Computed values

Experiment gives KNbO3 (P4mm) a volume of 12.98 Å³/atom (diffraction). rhombohedral perovskite KNbO3 was studied in MS2, where its volume per atom equals 13 Å^3/atom.

BaCa2P2 in P-3m1 was studied in r2SCAN meta-GGA, where its bulk modulus equals 42 GPa.

Within r2SCAN meta-GGA, CuSnAs2 in I-42d is found to have a ΔE_f of 0.0 eV atom⁻¹.

LiLu2NbO6 in R3 was studied in MACE-MPA-0 (machine-learned potential), where its ΔE_f equals -3.2 eV atom⁻¹.

Within r2SCAN meta-GGA, MgZn2SeTe2 in Imm2 (+2.25% shear strain between [100] and [010]) is found to have a strain energy of 0.589 meV atom⁻¹ and a shear stress of 0.299 GPa.

Within r2SCAN+SOC, Mo2AuC in P63/mmc is found to have a N(E) within ~0.2 eV of E_F of 0.601 states/eV per atom.

Y2In2AlN5 in R-3m was studied in MS-PBEl, where its volume per atom equals 13 Å^3/atom.

Within r2SCAN+D3(BJ), RbHS in Cmcm (-2% biaxial strain in the (001) plane) is found to have a volume per atom of 24 Å^3/atom.

Within r2SCAN+SOC, ZnAl2SnN4 in I-42m is found to have an electron band mass of 0.22 m_0.

FrTl2NbS4 in I-42m (+1.6% uniaxial strain along [110], other dimensions held) was studied in DFT (PBEsol) (remark: without LO-TO splitting), where its maximum zone-center phonon frequency (no LO-TO splitting) equals 418 cm-1.

RbNaTa2O6 in Fm-3m was studied in HSE06 hybrid DFT, where its calculated direct band gap equals 3.542 eV.

Within r2SCAN meta-GGA, SrPdF6 in Fm-3m (+1% biaxial strain in the (001) plane) is found to have a static dielectric constant ε_0 of 4.

LaRu2SiGeN in I4mm was studied in HSE06 hybrid DFT, where its volume per atom equals 17 Å^3/atom.

Within HSE06 hybrid DFT, GaO in Imm2 (+1% uniaxial strain along [010], other dimensions held) is found to have a calculated direct band gap of 2.774 eV.

Cd2ScBiO6 in R3 was studied in r2SCAN meta-GGA (remark: without LO-TO splitting), where its maximum zone-center phonon frequency (no LO-TO splitting) equals 653 cm-1.

BaZnSi3 in I-4m2 (on the lattice of BaZnAl3) was studied in r2SCAN meta-GGA, where its N(E) within ~0.2 eV of E_F equals 0.387 states/eV per atom, its orientationally averaged unscreened plasma frequency equals 4.461 eV, its bare in-plane plasma frequency ω_p,ab equals 4.961 eV, its unscreened plasma frequency along c equals 3.239 eV, its orientation-averaged ρλ product equals 18.28 10⁻¹⁶ Ω m² and its in-plane ρλ product equals 15.71 10⁻¹⁶ Ω m².

Within HISS, Mg3Nb2O8 in C2/m (-1.5% uniaxial strain along [001]) is found to have a volume per atom of 12 Å^3/atom.

Ba2CdTeO6 in R-3 was studied in DFT (PBEsol), where its ΔE_f equals -2.0 eV atom⁻¹.

Within WC, Zr3TiO in Pm-3m is found to have a lowest zone-centre optic mode frequency (negative when imaginary) of 159.2 cm-1.

Within PET-OMat-S (machine-learned potential), MgPb2SnSe4 in C2/m is found to have a volume per atom of 27 Å^3/atom.

Within r2SCAN meta-GGA, Z-phase TaCrN (remark: without LO-TO splitting) is found to have a maximum zone-center phonon frequency (no LO-TO splitting) of 588 cm-1.

RbNaLiP in R3m (on the lattice of RbNaLiAs) was studied in HSE06 hybrid DFT, where its calculated direct band gap equals 0.667 eV.

Li2GaO2F in P-3m1 was studied in DFT-LDA, where its volume per atom equals 8 Å^3/atom.

CaCdBi in I4/mmm was studied in BEEF-vdW, where its N(E) within ~0.2 eV of E_F equals 0.282 states/eV per atom, its arithmetic mean of the Voigt and Reuss shear moduli equals 9.57 GPa, its polycrystalline Young's modulus (Hill) equals 26.21 GPa, its C11 equals 58.07 GPa, its C12 equals 33.18 GPa and its C13 equals 14.60 GPa.

Within revPBE0, PbSiS4 in I-4 is found to have a calculated bandgap of 2.6 eV.

When CaCl2 (Pnnm) is measured, the formation enthalpy is -2.748 eV/atom (298 K). tetragonal CaCl2 was studied in r2SCAN+D3(BJ) (remark: doubtful: it includes the strain energy of another functional's geometry), where its ΔE_f equals -2.8 eV atom⁻¹.

In experiments on unstrained Mn3Ge (phase not stated), the band gap is 0 eV (a metal, no gap). L12 Mn3Ge in Pm-3m (+2% biaxial strain in the (001) plane) was studied in HSEsol, where its calculated bandgap equals 0.0 eV.

Sr2Sc in I4/mmm was studied in DFT (PBEsol), where its bulk modulus equals 19 GPa.

ordered In0.5Ga0.5N in Cm was studied in r2SCAN meta-GGA, where its mean nearest-neighbour (NN) distance of indium for a coordination number of 4 equals 2.138 Å and its mean nearest-neighbour (NN) distance of gallium for a coordination number of 4 equals 1.986 Å.

Within DFT-LDA, In2GaAlAs4 in Cm is found to have a volume per atom of 25 Å^3/atom.

RuPtO4 in Cmmm was studied in r2SCAN-L, where its volume per atom equals 11 Å^3/atom.

Within DFT (PBEsol), MgBi2HfO6 in R3 (+3% shear strain between [11-20] and [0001]) is found to have a strain energy of 1.709 meV atom⁻¹ and a shear stress of 1.359 GPa.